Computed values

crystal	symmetry	functional	remark	volume [Å³/atom]	experiment
TaTi3Ge2Si6	C2	DFT (PBE)	-	14.7	-
In5GaAsP2Sb3	Pm	DFT (PBEsol)	-	29.3	-
AgAlCo	I4mm	DFT (PBEsol)	-	13.4	-
MgSnN2	P3m1	SevenNet-0+D3(BJ) (machine-learned potential)	-	14.1	-
NbSi6W2	Fmmm	DFT (PBEsol)	-	13.7	-
CdO6V2	C2/m	r2SCAN meta-GGA	-	13.6	volume = 12.01 Å³/atom (diffraction)
Fe2LaSi2	I4/mmm	DFT-LDA	-	15.5	-
GeSe6Sn2	P-31m	PET-OMAD-S+D3(BJ) (machine-learned potential)	doubtful: it relaxed to a cell whose proportions differ from the given one's by over 8%	22.5	-
GeSi2	P3m1	DFT (PBEsol)	-	21.0	-
AgCu2Sn	P21/m	MACE-MPA-0 (machine-learned potential)	-	16.1	-
Sn2SiGeO8	Immm	r2SCAN meta-GGA	-	10.3	-
NaBiF4	R-3m	PBEsol+D3(BJ)	-	14.7	-